{"formula": "PbHfS3", "sg": "#161", "case": "(0001)-plane biaxial strain: -1.6%", "xc": "PBEsol", "calculated energy band gap [eV]": 0.95}
{"formula": "TaB", "sg": "Pnma", "xc": "HSE06", "mean atomic volume [Å3/atom]": 11.2, "lab value": "TaB (Cmcm): volume 11.21 Å³/atom (diffraction)"}
{"formula": "chalcopyrite LiGaTe2", "sg": "#122", "xc": "HSE06@PBE", "calculated energy band gap [eV]": 2.39, "lab value": "band gap 2.31 eV (chalcopyrite)"}
{"formula": "tetragonal rutile VO2", "case": "parallel spins", "xc": "BEEF-vdW", "density of states within about 0.4 eV of the Fermi energy [states/eV per atom]": 0.557, "spin polarization ratio near the Fermi energy [%]": 92.66, "largest atomic spin magnetic moment [μ_B]": 1.074}
{"formula": "TmAgTe2", "sg": "#166", "xc": "MACE-MPA-0 (machine-learned potential)", "shear modulus (VRH average) [GPa]": 9.52, "Hill-averaged Young's modulus [GPa]": 26.65, "C11 [GPa]": 73.35, "C12 [GPa]": 32.91, "C13 [GPa]": 31.41, "C33 [GPa]": 60.47}
{"formula": "La4Co2Cu", "sg": "#166", "xc": "r2SCAN", "mean atomic volume [Å3/atom]": 24.8}
{"formula": "Fe4B3", "sg": "#15", "xc": "r2SCAN+rVV10", "density of states within about 0.4 eV of the Fermi energy [states/eV per atom]": 0.473, "spin polarization ratio near the Fermi energy [%]": -27.83, "largest atomic spin magnetic moment [μ_B]": 2.225}
{"formula": "Pd3Ga2", "sg": "P-3m1", "xc": "r2SCAN", "density of states within about 0.2 eV of the Fermi energy [states/eV per atom]": 0.483}
{"formula": "Heusler MnCo2Si", "sg": "#225", "case": "(001)-plane biaxial strain: +1.6%", "xc": "PBEsol", "density of states within about 0.2 eV of the Fermi energy [states/eV per atom]": 0.311, "mean Fermi velocity ⟨vF⟩ [10⁵ m/s]": 5.027, "spin polarization ratio near the Fermi energy [%]": 96.77, "largest atomic spin magnetic moment [μ_B]": 2.949, "E_strained − E_unstrained [meV/atom]": 5.163, "direction-averaged in-plane stress σip (positive for tension) [GPa]": 5.021, "lab value": "unstrained MnCo2Si (Heusler, Fm-3m): ordered moment 3.57 μB (for Mn)"}
{"formula": "HfZr3SnO10", "sg": "R3m", "xc": "r2SCAN", "hole conductivity effective mass (directional harmonic mean) [mₑ]": 0.872}
{"formula": "ZrTiTa12W2", "sg": "#202", "case": "+2% uniaxial strain parallel to [110]", "xc": "CHGNet 0.3.0 (machine-learned potential)", "mean atomic volume [Å3/atom]": 18.5}
{"formula": "ThBi", "sg": "#166", "case": "+2% uniaxial strain parallel to [0001]", "xc": "PBEsol", "cell parameter a [Å]": 3.595, "unit-cell parameter c [Å]": 16.07, "D_calc [g cm⁻³]": 12.22, "mean nearest-neighbour distance [Å]": 3.388, "shortest Bi–neighbor distance in the first coordination shell [Å]": 3.388, "maximum distance from Bi to its first-shell neighbors [Å]": 3.595}
{"formula": "Sr2Sc2O5", "sg": "#123", "xc": "SevenNet-l3i5+D3(BJ) (machine-learned potential)", "lowest zone-centre optic mode frequency (negative when imaginary) [cm-1]": 13.16}
{"formula": "Cu2Al5", "sg": "#166", "case": "(0001)-plane biaxial strain: -1.6%", "xc": "r2SCAN", "mean atomic volume [Å3/atom]": 14.1}
{"formula": "Ga6N3PAs2", "sg": "#156", "xc": "PET-OMAD-S (machine-learned potential)", "shear modulus (VRH average) [GPa]": 42.99, "Hill-averaged Young's modulus [GPa]": 112.6, "C11 [GPa]": 144.5, "C12 [GPa]": 73.54, "C13 [GPa]": 62.00, "C33 [GPa]": 209.9}
{"formula": "Pd6NiAg", "sg": "P4/mmm", "xc": "EAM (force field)", "C44 [GPa]": 66.93, "νH": 0.379, "longitudinal wave velocity of the polycrystalline aggregate [km/s]": 4.561, "aggregate shear-wave velocity VS [km/s]": 2.012, "Debye temperature from elastic wave velocities [K]": 276.6}
{"formula": "chalcopyrite CuGaSe2", "sg": "I-42d", "case": "+3.6% shear strain between [110] and [001]", "xc": "r2SCAN", "E_strained − E_unstrained [meV/atom]": 3.923, "shear stress τ [GPa]": 1.589}
{"formula": "Zr3GeO8", "sg": "#121", "case": "+1.6% uniaxial strain parallel to [001]", "xc": "PBE0", "calculated smallest valence-to-conduction band gap at the same k-point [eV]": 6.769}
{"formula": "Ba2WO5", "sg": "#62", "case": "(001)-plane biaxial strain: +1%", "xc": "HSE06", "maximum distance from Ba to its first-shell neighbors [Å]": 3.072, "out-of-plane strain ε⊥ for the (001) orientation [%]": -0.744}
{"formula": "CdMg7S6Se2", "sg": "#156", "case": "ε_biax = +3% in the (0001) plane, all other strains zero", "xc": "r2SCAN", "hole conductivity effective mass (directional harmonic mean) [mₑ]": 0.746, "E_strained − E_unstrained [meV/atom]": 16.59, "direction-averaged in-plane stress σip (positive for tension) [GPa]": 3.587}
{"formula": "Sc4SiGe3", "sg": "#2", "case": "ordered, space group P-1, 50% unlike pairs", "xc": "TM", "remark": "doubtful: it includes the strain energy of another functional's geometry", "energy relative to the Cm ordering [meV/atom]": -0.869}
{"formula": "BeCdHgS3", "sg": "#8", "xc": "HSE06", "bulk modulus K [GPa]": 68}
{"formula": "NaScAg2Cl6", "sg": "#146", "case": "pressure: 6 GPa", "xc": "r2SCAN+rVV10", "remark": "doubtful", "hole conductivity effective mass (directional harmonic mean) [mₑ]": 4.498}
{"formula": "In2Al4N5As", "sg": "#156", "xc": "MACE-MPA-0 (machine-learned potential)", "ΔHf [eV/atom]": -0.67}
{"formula": "PdPb", "sg": "#62", "case": "in the PdSn lattice", "xc": "PBEsol", "power reflection coefficient at 589 nm [%]": 66.13, "index of refraction at 589 nm": 2.480, "imaginary part of the refractive index at 589 nm": 4.144, "index of refraction at 193 nm": 1.124, "imaginary part of the refractive index at 193 nm": 2.001}
{"formula": "Ta2WFe", "sg": "#123", "case": "spin-polarized, FM", "xc": "HISS", "density of states within about 0.4 eV of the Fermi energy [states/eV per atom]": 0.486, "spin polarization ratio near the Fermi energy [%]": 23.44, "largest atomic spin magnetic moment [μ_B]": 2.350}
{"formula": "Mn3Al3SiGe2", "sg": "#38", "xc": "HSE06", "D_calc [g cm⁻³]": 6.279, "mean nearest-neighbour distance [Å]": 2.458, "cell parameter a [Å]": 12.93, "lattice parameter b [Å]": 4.309, "unit-cell parameter c [Å]": 7.960}
{"formula": "HfPd2NiGe2", "sg": "#115", "xc": "r2SCAN", "density of states within about 0.2 eV of the Fermi energy [states/eV per atom]": 0.577}
{"formula": "Ni2AuSn4", "sg": "#166", "case": "(11-20)-plane biaxial strain: +2.4%", "xc": "LDA", "density of states within about 0.2 eV of the Fermi energy [states/eV per atom]": 0.408}
{"formula": "Hg5SeTe4", "sg": "#119", "xc": "Stillinger-Weber (force field)", "lowest zone-centre optic mode frequency (negative when imaginary) [cm-1]": 29.92}
{"formula": "Co6Zn3Al2Ga", "sg": "#65", "xc": "PET-OMat-S (machine-learned potential)", "remark": "without LO-TO splitting", "highest optical phonon frequency at Γ [cm-1]": 354}
{"formula": "MgHF", "sg": "#65", "xc": "PET-MAD-S 1.6 (machine-learned potential)", "mean atomic volume [Å3/atom]": 10.6}